DFT results

wurtzite CdS (P63mc) | PBEsol | lowest optical phonon at the zone centre (negative if imaginary): 44.15 cm⁻¹
CuGaAl (Pmmm, No. 47) | LDA | volume: 15 Å³ per atom
Pb2SeSO6 (Pm, No. 6) | r2SCAN | theoretical smallest direct gap: 3.463 eV
Ga5AlP6 (P3m1, No. 156), +0.5% (0001) biaxial strain | PBE | strain normal to the (0001) plane: -0.180 %
ordered W0.5Mo0.5O3 (Fm-3m, No. 225), +2.4% (001) biaxial strain | rSCAN | theoretical band gap: 0.3 eV
Hf4PtSi3 (Pm, No. 6), +4.5% (001) biaxial strain | PBE | longest distance from Hf to its first shell of neighbours: 3.023 Å | strain normal to the (001) plane: -4.504 %
PbSnAs2, sheet | PBE+D3(BJ) (remark: doubtful) | ionization energy: 4.2 eV
h-BN (P6_3/mmc, No. 194) | LDA | lowest optical phonon at the zone centre (negative if imaginary): 40.68 cm⁻¹
cubic BaTiO3, +3% axial strain along [111] at fixed cross-section | PBEsol | energy relative to the unstrained cell: 11.67 meV/atom | uniaxial stress, positive in tension: 9.664 GPa
TiSi2O6 (C222, No. 21), -1.5% (100) biaxial strain | RPBE+U | electron effective mass: 3.04 electron masses
TeF4 (P2_12_12_1, No. 19), shear strain of +1.5% between the [001] and [010] directions | PBE+D3(BJ) | electron effective mass: 1.24 electron masses
Al3AsSb2 (P3m1), -3% biaxial strain in the (10-10) plane | revTPSS | electron effective mass: 0.14 electron masses
Pd2NiF6 (Cmce) | PBE+U | formation energy: -1.7 eV per atom
AlB3As4 (P-43m) | TPSS | theoretical smallest direct gap: 0.886 eV
wurtzite ZnO, +3% biaxial strain parallel to (0001), zero out-of-plane strain | Tersoff (force field) (remark: without LO-TO splitting) | highest zone-center phonon: 614 cm⁻¹; vs lab value: unstrained ZnO (P63mc): highest zone-centre phonon = 551.7 cm⁻¹ (single crystal, 10 K, inelastic neutron scattering)
ordered Cd0.5Zn0.5S (P-4m2, No. 115), uniaxial strain ∥ [110]: +2% | PET-OMat-S (machine-learned potential) | volume: 23 Å³ per atom